Computed values

DFT-LDA run on BeZn₂S₃ (P3m1, No. 156), (112̄0) slab, 3.7 Å thick finished: ionization energy = 6.6 eV
SevenNet-0 (machine-learned potential) run on Sb₃GaSe₃STe₂ (Cm, No. 8) (remark: doubtful: it includes the strain energy of another functional's geometry) finished: enthalpy of mixing ΔH_mix from the Cm end members Sb₃GaSe₄Te₂ and Sb₃GaS₄Te₂ = 4.771 meV/atom
DFT (PBEsol) run on IrCoAl₂ (P4/mmm, No. 123), (110) slab, 6.2 Å thick finished: work function = 5.0 eV
DFT (PBEsol) run on wurtzite ZnO (P63mc), N substituting for O, 5.56% N finished: lattice constant a = 3.231 Å, unit-cell edge length c = 5.241 Å, average of the 4 shortest interatomic distances from the doping site = 1.927 Å, relative change in volume per atom = -0.125 %
DFT (r2SCAN) run on MgCd₄HgSe₆ (Cm, No. 8) finished: mh* (harmonic average over directions) = 0.290 m₀
DFT (r2SCAN) run on SnGeO₄ (I4̄m2, No. 119), (100) slab, 3.9 Å thick finished: calculated VBM–CBM gap = 2.9 eV
DFT (PBEsol) run on In₂Al₂N₃As (Pm, No. 6), Ge_As, 1 out of 4 (remark: doubtful) finished: net spin magnetization integrated over the cell = 0.184 Bohr magnetons, maximum local spin moment = 0.044 Bohr magnetons
DFT (PBEsol) run on Al₂NP (R3m, No. 160) finished: formation energy per atom = -0.7 eV atom⁻¹
DFT (PBEsol) run on YMn₆Sn₄Ge₂ (P6/mmm, No. 191) finished: calculated VBM–CBM gap = 0.0 eV
DFT (PBEsol) run on Co2InSb (C2/m), (100) surface, 12.1 Å film finished: DOS near EF (about ±0.2 eV) = 0.951 states/eV per atom
DFT-LDA run on rhombohedral boron nitride, sheet, layer number N = 1 finished: calculated Eg (direct) = 4.602 eV; vs experimental value: BN (hexagonal layered, P63/mmc): smallest direct gap 6.36 eV (film, 300 K, photocurrent excitation spectroscopy)
DFT (PBE) run on Hf₂ZrSnO₈ (Immm, No. 71) finished: formation energy per atom = -3.0 eV atom⁻¹
r2SCAN+rVV10 run on ZrMoSe₂Te₂ (Pm, No. 6), sheet, 2 ML finished: DOS near EF (about ±0.2 eV) = 0.525 states/eV per atom
PBE+D3(BJ) run on Cu, (001) film, about 7 Å thick, with Sn for the outermost Cu finished: DOS near EF (about ±0.2 eV) = 0.280 states/eV per atom
DFT (PBE) run on NbMoCN (P3m1, No. 156), W_Nb, 1 out of 9 finished: lattice constant a = 2.926 Å, unit-cell edge length c = 5.776 Å, average of the 6 shortest interatomic distances from the doping site = 2.215 Å, relative change in volume per atom = -0.502 %
r2SCAN+D3(BJ)-ATM run on dicesium tin hexaiodide double perovskite, (111) slab, 20.0 Å thick finished: ionization energy = 5.8 eV; vs experimental value: Cs2SnI6 (Fm-3m): ionisation energy 5.94 eV (powder, 300 K, UPS)
HSE06@PBE run on CsCNS (Pnma, No. 62) finished: calculated VBM–CBM gap = 5.5 eV
DFT-LDA run on ZrCuSiP (P4/nmm), (100) surface, 3.6 Å film finished: work function = 4.7 eV
DFT (PBEsol) run on hafnium(IV) oxide (HfO₂) (P2₁2₁2, No. 18) finished: lattice constant a = 5.092 Å, b lattice parameter = 5.131 Å, unit-cell edge length c = 4.876 Å, mass density = 10.97 g/cm^3, mean NN distance = 2.045 Å, shortest interatomic contact = 1.997 Å; vs experimental value: HfO2 (phase not stated): density 10.2 g/cm³
DFT (r2SCAN) run on columbium carbide (NbC) (P6₃/mmc, No. 194), (112̄0) slab, 7.8 Å thick (remark: doubtful: it includes the strain energy of another functional's geometry) finished: surface energy = 3.2 J/m²; vs experimental value: NbC (Fm-3m): mean surface energy 2.35 J/m²
r2SCAN+rVV10 run on PtNiSi₂ (P4mm, No. 99) (remark: doubtful: it includes the strain energy of another functional's geometry) finished: formation energy per atom = -0.5 eV atom⁻¹
DFT (PBEsol) run on SnSi3 (Fmm2), (010) surface, 14.4 Å film, hydrogen-capped finished: surface energy γ relative to the bulk crystal and gas-phase H₂ = 0.311 J/m²
vdW-DF-cx run on In2Ga2Se3Te (P3m1), Si substituting for Ga (next to 1 In and 3 Se), 1 in 8 (remark: doubtful) finished: net spin magnetization integrated over the cell = 0.333 Bohr magnetons, maximum local spin moment = 0.062 Bohr magnetons
r2SCAN+D3(BJ) run on WMoS₂Te₂ (Cm, No. 8), sheet, layer number N = 1 finished: calculated Eg (direct) = 1.435 eV
PBE+D3(BJ) run on SnSSe (P3m1, No. 156), N_S (site 2 of 3), 1 out of 12 finished: net spin magnetization integrated over the cell = 0.997 Bohr magnetons, maximum local spin moment = 0.585 Bohr magnetons
hybrid DFT (HSE06) run on Mg₂TeSe (P4̄m2, No. 115) finished: calculated VBM–CBM gap = 2.8 eV
DFT (PBE) run on SnGeSeTe (R3m, No. 160), (112̄0) slab, 10.6 Å thick finished: mean NN distance = 2.703 Å, separation of the film's two opposite outermost atomic planes = 8.561 Å, shortest interatomic contact = 2.635 Å
DFT (PBE) run on LaIrSi₃ (I4mm, No. 107), (100) slab, 4.3 Å thick finished: mean NN distance = 2.542 Å, separation of the film's two opposite outermost atomic planes = 2.389 Å, shortest interatomic contact = 2.395 Å
DFT (PBE) run on hafnium titanate (HfTiO₄) (I4₁/amd, No. 141) (remark: doubtful) finished: lattice constant a = 6.797 Å
vdW-DF-C09 run on AgAl₃ (R3̄m, No. 166), (010) slab, 7.2 Å thick finished: work function = 4.0 eV
MS2 run on TiSiC₂ (P3m1, No. 156) finished: electron effective mass = 0.29 m₀
DFT (PBEsol) run on LaCoSi, (100) film, around 8 Å in thickness, indices relative to the ordered structure's axes finished: work function = 3.1 eV